Computed values

CsNaGeAs2 (#46)
functional: DFT-PBE
mean electron effective mass: 0.19 electron masses

yttrium copper telluride (YCuTe2) (#156), (10-10)-plane biaxial strain: +2.4%
functional: WC
calculated band gap: 0.29 eV
lab value: unstrained YCuTe2 (low-temperature trigonal, P-3m1): band gap = 0.6 eV (ceramic)

ordered Ge2.5Si0.5N4 (#82), sheared by +2.25% between the [100] and [001] axes
functional: vdW-DF-cx
calculated band gap: 1.92 eV

GeZrSi2O8 (I-4m2), on the lattice of HfZrSi2O8
functional: DFT (LDA)
calculated band gap: 0.87 eV

niobium vanadium nitride (NbVN2) (#25), (001)-plane biaxial strain: +1.6%, cell clamped out of plane
functional: WC
density of states within about 0.2 eV of the Fermi level: 0.135 states/eV per atom

ordered GaTe0.5Se0.5, isolated sheet, uniaxial strain ε_xx = +2%, x ∥ shortest lattice vector
functional: HSE06@PBE
remark: doubtful
ionization potential: 5.98 eV

MnSO4 (F-43m), at 1.5 GPa
functional: DFT-PBEsol
volume: 20.8 Å³ per atom
lab value: MnSO4 (Cmcm) at ambient pressure: volume = 12.09 Å³/atom (diffraction)

AgAlSSe (#9), (010)-plane biaxial strain: -0.75%
functional: PBEsol+D3(BJ)
mean electron effective mass: 0.17 electron masses